Calculated properties

the Hf-Ta-Zn compound HfTa2Zn3 [#123] was studied in PBEsol, where its lowest optical phonon at the zone centre (negative if imaginary) equals 86.52 cm⁻¹.
Within r²SCAN, the Ba-Ir-In compound BaIrIn2 [#63] (+0.5% biaxial strain in the (001) plane) is found to have a lattice constant a of 4.511 Å, a lattice constant b of 11.70 Å, a lattice constant c of 8.015 Å, a density of 8.782 g/cm³, a mean distance to the nearest neighbour of 2.883 Å and a shortest distance from In to its first shell of neighbours of 2.797 Å. Measurements on BaIrIn2 (Cmcm) find a = 4.433, b = 11.513, c = 8.06 Å (diffraction, on the paper's own axes).
Within PBEsol, the V-Cu compound V2Cu [#69] is found to have a bulk modulus of 185 GPa.
Within HSE06, the Zr-Ta-Ru compound ZrTaRu2 [#123] (-1.2% uniaxial strain along [100]) is found to have a volume of 16 Å³/atom.
Within vdW-DF-C09, Ge2Te5 [C2/m] (+1.8% shear strain between [100] and [010]) is found to have an energy relative to the unstrained cell of 0.705 meV/atom and a shear stress of 0.389 GPa.
BaHfAs2O8 [#164] was studied in SCAN, where its onset of strong absorption (10 per μm) equals 5.677 eV, its reflectance at 589 nm equals 8.284 %, its refractive index at 589 nm equals 1.808, its extinction coefficient at 589 nm equals 0.000, its refractive index at 193 nm equals 2.353 and its extinction coefficient at 193 nm equals 0.523.
Within r²SCAN, Mg2Au5P2 [P4/mmm] (remark: doubtful) is found to have a mean distance to the nearest neighbour of 2.583 Å, a lattice constant a of 4.313 Å, a lattice constant c of 8.601 Å and a mean distance from the Au site to its first shell of neighbours of 2.816 Å.
Within PBEsol, FePt4Ni2Pd [Pm] (on the lattice of FeCo4Ni2Pd) is found to have a net magnetic moment of 0.5 μB/atom.
AsSe [P21/c] was studied in r²SCAN+D3(BJ), where its volume equals 27 Å³/atom. When it is measured, the volume is 26.68 Å³/atom (diffraction).
Within PBEsol+SOC, terbium nickel carbide (TbNiC2) [#38] is found to have a theoretical band gap of 0.0 eV.
Within PBEsol, silver holmium oxide (AgHoO2) [#166] (remark: not the ground state) is found to have a net magnetic moment of 1.0 μB/atom.
the Ti-Pt compound TiPt3 [#59] (on the lattice of TiAu3) was studied in MS0, where its theoretical band gap equals 0.0 eV.
Within r²SCAN+rVV10, rhombohedral graphite (C) (-2% uniaxial strain along [0001]) is found to have a mean transverse strain of -0.008 %.
Within PBEsol, magnesium cadmium zinc sulfide (Mg4CdZnS6) [#10] (at 4 GPa) is found to have a mean electron effective mass of 0.31 m_e.
the Mg-Sc-Ni compound MgSc2Ni [#123] was studied in PBEsol, where its formation energy equals -0.3 eV/atom.
copper oxide (CuO) [#160] was studied in rSCAN, where its density of states within about 0.2 eV of the Fermi level equals 1.153 states/eV per atom.
Within r²SCAN, Ti5ZnSn2 [I4/mmm] is found to have a formation energy of -0.1 eV/atom.
rubidium sodium iodide (Rb4NaI5) [#71] was studied in PET-OMat-S+D3(BJ) (machine-learned potential), where its volume equals 46 Å³/atom.
Within r²SCAN, Ga3NAs2 [#119] (+1.6% biaxial strain in the (001) plane) is found to have a strain normal to the (001) plane of -1.521 %.
Ba2La2ZnW2O12 [R-3] was studied in PBEsol, where its hole mass (harmonic mean over directions) equals 2.860 m_e.
Within r²SCAN, Cd3ZnSTeSe2 [#38] is found to have a volume of 28 Å³/atom.
gallium bismuth telluride (GaBiTe2) [#2] was studied in LDA (remark: doubtful: it includes the strain energy of another functional's geometry), where its formation energy equals -0.1 eV/atom.
titanium vanadium nickel silicide (TiVNi2Si4) [#123] (P4/mmm order with 67% unlike pairs) was studied in r²SCAN, where its lattice constant a equals 3.756 Å, its lattice constant c equals 6.868 Å, its density equals 5.630 g/cm³ and its mean distance to the nearest neighbour equals 2.531 Å.
cobalt manganese vanadium sulfide (Co4MnVS8) [#160] was studied in PET-OMat-S (machine-learned potential), where its lowest optical phonon at the zone centre (negative if imaginary) equals 150.8 cm⁻¹.
gamma-GeTe (at 1 GPa) was studied in rev-vdW-DF2, where its volume equals 26 Å³/atom. Experiment gives GeTe (Fm-3m) at ambient pressure a volume of 27.27 Å³/atom (diffraction).
C16H11ClO [#1] was studied in r²SCAN+D3(BJ) (remark: doubtful), where its mean electron effective mass equals 5.80 m_e.
rubidium tantalum sulfide (Rb3TaS4) [#217] (on the lattice of Rb3TaSe4) was studied in rMGGAC, where its mean electron effective mass equals 1.02 m_e.
Mo3Co3Pt2 [Pmm2] was studied in MACE-MPA-0 (machine-learned potential), where its formation energy equals 0.1 eV/atom.
Pb2Zn3HgTe6 [C2/m] was studied in r²SCAN, where its volume equals 28 Å³/atom.
NpIn3 [Pm-3m] was studied in HSE06, where its largest spin moment on one atom equals 3.714 μB. Measurements on NpIn3 (Pm-3m) find an ordered moment of 1.5 μB (for Np, 4 K, Mössbauer spectroscopy).
thortveitite-type Mn2V2O7 (-1.6% biaxial strain in the (001) plane) was studied in PBEsol+DMFT, where its largest lasting moment of a d shell in the paramagnet equals 4.807 μB and its largest instantaneous moment of a d shell equals 4.827 μB.
Within LDA (VWN), lanthanum yttrium oxide (LaYO3) [#148] is found to have a theoretical band gap of 3.9 eV.